First-principles data

r2SCAN+D3(BJ) run on CdAlS2Cl in P2/m, at 1.5 GPa finished: mh* (harmonic average over directions) = 0.855 m_e
AM05 run on Fe2Pd in #187 (remark: doubtful: it includes the strain energy of another functional's geometry) finished: heat of formation = 0.19 eV atom⁻¹
r2SCAN run on GePdSiV in #6 finished: D(E) averaged from about 0.2 eV below to about 0.2 eV above EF = 0.555 states/eV per atom
LDA run on WZ aluminium arsenide finished: calculated Eg^dir = 1.745 eV; vs observed: AlAs (zinc blende, F-43m): smallest direct gap = 2.9 eV (photoresponse of surface barrier contact)
PET-OMat-S+D3(BJ) (machine-learned potential) run on ZrCl4 (zirconium chloride) in #13, +0.75% biaxial strain in the (010) plane finished: strain energy Es = 0.258 meV atom⁻¹, average in-plane normal stress (+ tensile, − compressive) = 0.190 GPa
HSE06+D3(BJ) run on Al4As3P in #8, on the lattice of Ga4PAs3 finished: calculated Eg^dir = 2.472 eV
PBEsol run on AgGaSSe in #9 finished: cell volume per atom = 22.5 A^3/atom
PBEsol run on CdO6Zn5 in #25, +2.4% biaxial strain in the (001) plane, other dimensions held finished: electron effective mass m* = 0.08 m_e
PBE run on ZrTa2N3 in C2/m, +0.75% uniaxial strain along [001] finished: distance from Ta to its farthest first-shell neighbor = 2.248 Å, average transverse strain = -0.214 %
MACE-MPA-0 (machine-learned potential) run on BeHg2Te3 in #156 finished: lowest zone-center optical phonon frequency (negative if imaginary) = 21.42 cm^-1
TPSS run on Ga2In2P3Sb in #38 finished: calculated electronic band gap = 0.00 eV
MACE-MPA-0+D3(BJ) (machine-learned potential) run on K2GeF6 in P-3m1, +0.5% uniaxial strain along [0001] finished: strain energy Es = 0.050 meV atom⁻¹, uniaxial stress (tension positive) = 0.225 GPa